DFT results

GGA-PBE run on CuSbC2O6 (space group R-3), at 1.5 GPa finished: calculated direct band gap = 0.944 eV
LAK run on Sc2GaN3 (space group C2/m) finished: calculated direct band gap = 1.675 eV
LDA run on GaAlO3 (space group R3c) finished: calculated direct band gap = 3.963 eV [observed: GaAlO3 (alloy, R-3c): band gap = 6.45 eV (film, XPS energy-loss onset)]
HSE06@PBE run on ordered Ga0.5Al1.5O3 (space group R-3) finished: calculated direct band gap = 6.341 eV [observed: Ga0.5Al1.5O3 (alloy, R-3c): band gap = 7.88 eV (film, XPS energy-loss onset)]